Simulation summary

* half-Heusler ScNiSb (F-43m), ε_[001] = +1.2%, uniaxial: PBEsol average volume per atom 18.4 Å³ per atom
* ordered Mg0.5Cd0.5S (P-4m2): PET-MAD-S 1.6 (machine-learned potential) average volume per atom 24.0 Å³ per atom
* AlN (aluminum nitride), ε_[1-100] = +2.4%, uniaxial: r²SCAN average volume per atom 10.5 Å³ per atom; vs experiment: unstrained AlN (P63mc): volume 10.43 Å³/atom (diffraction)
* CsCl-type ScCu: AM05 average volume per atom 16.3 Å³ per atom; vs experiment: volume 17.26 Å³/atom (diffraction)
* CaMg2Sb2 (P-3m1), under biaxial strain of -1% in the (0001) plane: PBEsol average volume per atom 27.5 Å³ per atom; vs experiment: unstrained CaMg2Sb2 (P-3m1): volume 28.51 Å³/atom (diffraction)
* ordered Sc0.5Al0.5N (P4/mmm), ε_[110] = +1.2%, uniaxial: PBEsol average volume per atom 10.0 Å³ per atom
* AlB2-type vanadium diboride (P6/mmm), ε_[11-20] = -0.75%, uniaxial: AM05 average volume per atom 7.6 Å³ per atom; vs experiment: unstrained VB2 (P6/mmm): volume 7.82 Å³/atom (diffraction)
* CsCl-type MgRh (Pm-3m): PBEsol average volume per atom 14.6 Å³ per atom; vs experiment: volume 14.88 Å³/atom (diffraction)
* Ag2CuIn (I-4m2): PBE average volume per atom 17.5 Å³ per atom
* Ge (germanium): PBEsol average volume per atom 22.8 Å³ per atom; vs experiment: volume 22.63 Å³/atom (298 K, diffraction)
* B2 cobalt aluminide: PBEsol average volume per atom 11.2 Å³ per atom
* hcp titanium: GFN1-xTB (tight binding) average volume per atom 18.2 Å³ per atom; vs experiment: volume 17.64 Å³/atom (diffraction)
* K2PdBr4 (potassium tetrabromopalladate(II)) (P4/mmm): WC average volume per atom 33.5 Å³ per atom; vs experiment: volume 33.79 Å³/atom (diffraction)
* TiSnS4 (I-4): PBE average volume per atom 28.8 Å³ per atom
* Mg3In (P63/mmc): PET-OMat-S (machine-learned potential) average volume per atom 22.6 Å³ per atom
* delta-AuSn, under biaxial strain of +1% in the (11-20) plane: PBE average volume per atom 24.1 Å³ per atom; vs experiment: unstrained AuSn (P63/mmc): volume 22.35 Å³/atom (diffraction)
* cubic barium chloride (Fm-3m): LDA average volume per atom 30.1 Å³ per atom; vs experiment: volume 32.95 Å³/atom (diffraction)
* Na2Te (sodium telluride) (Fm-3m), ε_[110] = -0.8%, uniaxial: PBEsol average volume per atom 31.5 Å³ per atom; vs experiment: unstrained Na2Te (Fm-3m): volume 32.60 Å³/atom (diffraction)
* double perovskite barium zinc tungstate: PBEsol average volume per atom 13.2 Å³ per atom; vs experiment: volume 13.37 Å³/atom (diffraction)
* BAlN2 (R-3m): r²SCAN average volume per atom 6.8 Å³ per atom
* CaPb3 (Pm-3m): PET-OMAD-S (machine-learned potential) average volume per atom 28.7 Å³ per atom; vs experiment: volume 29.25 Å³/atom (diffraction)
* B2NP (P3m1), at 4.5 GPa: PBEsol average volume per atom 8.5 Å³ per atom
* AlB2-type magnesium diboride (P6/mmm): PBE average volume per atom 9.6 Å³ per atom; vs experiment: volume 9.68 Å³/atom (diffraction)
* antifluorite lithium selenide, under biaxial strain of -2% in the (111) plane: PBE+D3(BJ) average volume per atom 16.2 Å³ per atom; vs experiment: unstrained Li2Se (Fm-3m): volume 18.05 Å³/atom (diffraction)